compound  symmetry  system  functional  atomic volume [Å³ per atom]  measured
GdPtIn₄  Pmma  -  PBE+U  24.0  -
spinel CdIn2O4  Fd-3m  -3% biaxial strain in the (110) plane  RPBE  14.6  unstrained CdIn2O4 (Fd-3m): volume 13.75 Å³/atom (diffraction)
HfTaMoC₃  C2  -  vdW-DF-cx  11.2  -
Cu₄OS  P4̄3m  uniaxial [111] strain of +2%  PBE  16.3  -